First-principles data

formula & symmetry & case & method & V/N [Å^3/atom] & lab value \\
\hline
Pb6HgZnSe8 & P2/m & - & GGA-PBE & 29.5 & - \\
iridium nickel silicide (IrNiSi$_{4}$) & R$\bar{3}$m & at a pressure of 2.5 GPa & GGA-PBEsol & 14.0 & - \\
ZnGeN2 & R3m & - & GGA-PBEsol & 11.5 & ZnGeN2 (Pna21): volume = 11.40 Å³/atom (diffraction) \\
MgCdPCl & Pmm2 & - & GGA-PBE & 27.2 & - \\
germanium(IV) nitride & I$\bar{4}$3d & - & LDA & 10.9 & - \\
PdCoGaAl & P4mm & - & GGA-PBEsol & 12.8 & - \\
WMo intermetallic & Cmme & - & r²SCAN & 15.8 & - \\
Ti$_{2}$HfCN$_{2}$ & Immm & - & GGA-PBEsol & 10.3 & - \\
Sb$_{2}$S$_{2}$Te & I4/mmm & at a pressure of 6 GPa & r²SCAN & 23.4 & - \\
GeSiO$_{4}$ & I$\bar{4}$ & - & MACE-MPA-0 (machine-learned potential) & 16.3 & - \\
tungsten molybdenum selenide (W$_{3}$MoSe$_{8}$) & Cmcm & - & GFN1-xTB (tight binding) & 19.0 & - \\
strontium aluminum bismuth oxide (Sr$_{2}$AlBiO$_{6}$) & P4/mmm & - & MACE-MPA-0 (machine-learned potential) & 13.5 & - \\